* tetragonal CsCuO (I4/mmm, #139): SevenNet-l3i5 (machine-learned potential) volume 25.5 Å3/atom [measured: CsCuO (Ama2): volume 25.60 Å³/atom (diffraction)]
* Co2Ni2As3P (Pmm2), at 10 GPa: DFT-PBEsol volume 12.5 Å3/atom
* cubic perovskite NaMoO3: DFT (r2SCAN) volume 11.6 Å3/atom
* cubic ordered Al0.75In0.25As (P-43m, #215): DFT (r2SCAN) volume 24.1 Å3/atom
* trigonal Ta3Nb3C2As4 (P-3m1, #164): DFT (r2SCAN) volume 15.6 Å3/atom
* Sr3SnTi2O9 (Cmmm), +2.4% biaxial strain in the (001) plane: MACE-MPA-0 (machine-learned potential) volume 13.2 Å3/atom
* orthorhombic CdSb (Pbca, #61), (010) in-plane biaxial strain of -2%: DFT-PBE volume 29.6 Å3/atom [measured: unstrained CdSb (Pbca): volume 28.46 Å³/atom (diffraction)]
* orthorhombic PtNi2GeSi2 (Pmm2, #25), P = 4 GPa: DFT-PBE volume 13.1 Å3/atom